How well do first-principles methods describe RbAuTe (Pmma)?

Volume
- measured: 36.20 Å³/atom (diffraction)
- calculated, HSEsol: 35.86 Å³/atom
- calculated, r²SCANh: 37.08 Å³/atom
- calculated, PBE: 38.79 Å³/atom
- calculated, r2SCAN: 37.08 Å³/atom
- calculated, PBEsol: 35.5 Å³/atom
- calculated, r²SCAN+rVV10: 35.42 Å³/atom